Computed values

According to revPBE, w-BN in P6₃mc, no. 186 ((101̄0) biaxial strain, ε = +1.6%) has a theoretical minimum direct band gap of 8.086 eV. Experimentally, BN (hexagonal (layered), P63/mmc) has a smallest direct gap of 6.42 eV (film, 300 K, photocurrent excitation spectroscopy). According to r²SCAN+D3(BJ)-ATM, B₃InN₄ in Imm2, no. 44 has a theoretical minimum direct band gap of 0.724 eV. According to GGA-PBEsol, kalsilite AlKO₄Si in P31c, no. 159 ((0001) biaxial strain, ε = -3%) has a strain perpendicular to the (0001) plane of 1.040 %. According to GGA-PBEsol, B2 MnNi has a cell volume per atom of 11.8 Å^3/atom. When MnNi (Pm-3m) is measured, the volume is 13.23 Å³/atom (diffraction). At the DFT-LDA level, Ge₉Si in R3m, no. 160 shows a bulk modulus of 76 GPa. According to PBE+D3(BJ), Cl₂P₂PtZr in Pm, no. 6 (-0.5% axial strain in the [100] direction) has a longest center-to-vertex distance in the P coordination polyhedron of 2.735 Å and an average transverse strain of 0.235 %. At the PET-OMat-S (machine-learned potential) level, Na2Mn3P2Cl2 in C2/c shows an enthalpy of formation of -0.47 eV/atom. At the CHGNet 0.3.0 (machine-learned potential) level, N₅Nb₃ in Cmcm, no. 63 shows a cell volume per atom of 13.3 Å^3/atom. At the GGA-PBEsol level, AlIn₂Sb₃ in P3̄m1, no. 164 shows an average DOS within approximately ±0.2 eV of the Fermi level of 0.577 states/eV per atom, a shear modulus (VRH average) of 12.38 GPa, an E_VRH of 34.73 GPa, an elastic constant C11 of 76.90 GPa, an elastic constant C12 of 47.08 GPa and an elastic constant C13 of 54.50 GPa. According to PW91, CoW₅ in Cmmm, no. 65 (external pressure of 7.5 GPa) has a magnetic moment per atom of 0.27 μ_B/atom. At the MACE-MPA-0 (machine-learned potential) level, FeHO₂ in Cm, no. 8 (remark: doubtful) shows a cell volume per atom of 9.6 Å^3/atom. In experiments on FeHO2 (Cmc21), the volume is 9.31 Å³/atom (diffraction). At the PET-OMAD-S (machine-learned potential) level, AsCoO₃ in P4mm, no. 99 (external pressure of 6 GPa) shows a cell volume per atom of 9.9 Å^3/atom. According to CHGNet 0.3.0 (machine-learned potential), zinc-blende GeSn (+0.5% axial strain in the [111] direction) has an E_strain of -0.010 meV/atom and a uniaxial stress (+ tensile, − compressive) of -0.005 GPa. According to PET-OMat-S (machine-learned potential), tetragonal WSi2 in I4/mmm (-1.5% biaxial strain in the (001) plane) has a lowest zone-centre optic mode frequency (negative when imaginary) of 271.6 cm^-1. At the GGA-PBE level, Ni2Ge in Pnma (+1% biaxial strain in the (100) plane) shows an average DOS within approximately ±0.4 eV of the Fermi level of 0.513 states/eV per atom, an E_strain of 1.530 meV/atom and a mean in-plane stress σ∥ (positive = tensile) of 2.268 GPa. According to PBE+D3(BJ), CdI2-type I₂Mg (strained +1.12% in shear between [11̄00] and [112̄0]) has a mean NN distance of 2.902 Å, a smallest first-neighbour distance of iodine of 2.902 Å and a longest center-to-vertex distance in the I coordination polyhedron of 2.919 Å. According to GGA-PBEsol, ReSTe in F4̄3m, no. 216 has a bulk modulus of 81 GPa. At the GGA-PBE level, C₂TaV in P6̄, no. 174 (under biaxial strain of +2.4% in the (112̄0) plane, other dimensions fixed) shows a mean NN distance of 2.100 Å, a smallest first-neighbour distance of tantalum of 2.182 Å and a longest center-to-vertex distance in the Ta coordination polyhedron of 2.231 Å. According to rev-vdW-DF2, GeBi4Te7 in P-3m1 (at 3 GPa) has a theoretical minimum direct band gap of 0.315 eV. Experimentally, GeBi4Te7 (P-3m1) at ambient pressure has a band gap of 0.21 eV (powder, temperature dependence of resistivity in the intrinsic region). At the GGA-PBE level, SnPbHf2O6 in Amm2 shows a theoretical bandgap energy of 1.81 eV. According to GGA-PBE, CdZn in Pm3̄m, no. 221 (external pressure of 1 GPa) has a cell volume per atom of 19.2 Å^3/atom. According to PET-OMat-S+D3(BJ) (machine-learned potential), a freestanding sheet of Ga₂SeTe (uniaxially strained by +3% along a shortest lattice vector) (remark: without LO-TO splitting) has a highest Γ-point phonon frequency of 283 cm^-1. At the GFN1-xTB (tight binding) level, GaInN₂ in R3̄m, no. 166 ((0001) biaxial strain, ε = -2.4%) shows an E_strain of 9.657 meV/atom and a mean in-plane stress σ∥ (positive = tensile) of -5.323 GPa. According to DFT-LDA, C15 Ir₂La (+2.4% axial strain in the [110] direction) has an average DOS within approximately ±0.2 eV of the Fermi level of 0.580 states/eV per atom. According to GGA-PBEsol, PPdPt in P6̄2m, no. 189 has a cell volume per atom of 14.5 Å^3/atom. According to GGA-PBE, CdS₂Te₂Zn₃ in Cmm2, no. 35 (+1.5% axial strain in the [001] direction) has an electron band mass of 0.09 m_0. According to PET-OMAD-S (machine-learned potential), Mo₅N₈W₃ in P6̄m2, no. 187 (remark: without LO-TO splitting) has a highest Γ-point phonon frequency of 619 cm^-1. At the GGA-PBEsol level, Si₄TaW in Cmmm, no. 65 (-2.25% axial strain in the [001] direction) shows an a of 4.571 Å, a lattice constant b of 8.010 Å, a cell parameter along the c axis of 4.466 Å, a D_calc of 9.692 g cm⁻³, a mean NN distance of 2.598 Å and a smallest first-neighbour distance of silicon of 2.595 Å. At the GGA-PBE level, KLaO₆Sn₂ in P4/mmm, no. 123 ((110) biaxial strain, ε = +1%) (remark: doubtful) shows a theoretical minimum direct band gap of 1.626 eV. According to DFT-LDA, C₂GeSn in P3m1, no. 156 has a cell volume per atom of 13.1 Å^3/atom. At the GGA-PBE level, AlGaInO₆Sc in Cm, no. 8 (-1.5% axial strain in the [010] direction) shows an E_strain of 2.098 meV/atom and a uniaxial stress (+ tensile, − compressive) of -3.828 GPa. At the r²SCAN level, CdTm in Pm3̄m, no. 221 (at the lattice parameters of TmZn) (remark: without LO-TO splitting) shows a highest Γ-point phonon frequency of 145 cm^-1.